DFT results

Sc2GeSb in R-3m, on the lattice of Sc2SnSb
functional: r2SCAN
density of states within about 0.2 eV of the Fermi energy: 0.546 states/eV per atom
mean Fermi velocity ⟨vF⟩: 5.117 10⁵ m/s

KBiSTe in R3m
functional: r2SCAN
computed minimum vertical band gap: 1.788 eV

AlSb in F-43m
functional: MS-PBEl
atomic volume: 30.1 Å3/atom
experimental value: volume = 28.86 Å³/atom (diffraction)

BaAu2O2 in I4_1/amd
functional: HSE06
remark: without LO-TO splitting
highest Γ-point phonon frequency: 545 cm^-1

Ti2MoPt in Fm-3m
functional: LDA
density of states within about 0.2 eV of the Fermi energy: 0.413 states/eV per atom
mean Fermi velocity ⟨vF⟩: 3.327 10⁵ m/s

BaSeBr in Immm, -4.5% [010] uniaxial strain
functional: r2SCAN
remark: without LO-TO splitting
highest Γ-point phonon frequency: 271 cm^-1

AlB3N4 in Pm, -1.5% [001] uniaxial strain
functional: rev-vdW-DF2
atomic volume: 7.5 Å3/atom

Ba2ZnO3 in Pnma, with the lattice vectors of Sr2ZnO3
functional: GW (G0W0@r2SCAN)
computed VBM–CBM gap: 3.91 eV

AlCo3Pt2 in P2/m
functional: BLYP+SOC
density of states within about 0.2 eV of the Fermi energy: 1.249 states/eV per atom
highest spin moment of any atom: 1.197 μ_B
largest magnitude of the atomic orbital moment μL: 0.054 μ_B

CsAuCdTe2 in Cmme
functional: HSE06
atomic volume: 38.2 Å3/atom

zinc-blende BeS in F-43m, +2% biaxial strain in the (110) plane
functional: sX-LDA
remark: without LO-TO splitting
highest Γ-point phonon frequency: 582 cm^-1

SrMgPO4F in C2/c, with the lattice vectors of CaMgPO4F
functional: r2SCAN+D3(BJ)
computed minimum vertical band gap: 6.879 eV

ZnInAl in P4/nmm
functional: PET-OMAD-S (machine-learned potential)
formation enthalpy: 0.04 eV atom⁻¹

KTlI2 in R3m
functional: WC
min. optical phonon freq. at Γ (imag. as negative): 46.88 cm^-1

RbMgBi in P4/nmm
functional: PBEsol
atomic volume: 35.1 Å3/atom

W2V2CN3 in Cmmm
functional: HSE06
min. optical phonon freq. at Γ (imag. as negative): -246.6 cm^-1

Ba3GeS2O3 in R3m
functional: r2SCAN+D3(BJ)
mean electronic dielectric constant ε∞: 3.886
n∞ (orientational average): 1.971
ne − no: 0.141

ordered Cd0.5Hg0.5Se in P4/mmm
functional: r2SCAN
atomic volume: 23.3 Å3/atom

LaCuMnGe2 in I-4m2
functional: HSE06
remark: doubtful; without LO-TO splitting
highest Γ-point phonon frequency: 239 cm^-1

CuNiSb in P4/nmm, on the lattice of RhNiSb
functional: HSEsol
density of states within about 0.2 eV of the Fermi energy: 0.387 states/eV per atom

CsBrF2 in Pnnm, +1.5% biaxial strain in the (010) plane, other dimensions held
functional: WC
E_strained − E_unstrained: 1.422 meV/atom
mean in-plane normal stress in the tension-positive convention: 0.535 GPa

ordered Sc0.25Ga0.25Al0.5N in Cmmm, at 4 GPa
functional: HSE06
computed VBM–CBM gap: 3.47 eV

BaPb3S4 in Cmmm, -1.6% uniaxial strain along [010]
functional: PET-MAD-S 1.6 (machine-learned potential)
atomic volume: 28.0 Å3/atom

ordered Ga0.4Al0.6P in C2
functional: PBEsol
remark: without LO-TO splitting
highest Γ-point phonon frequency: 439 cm^-1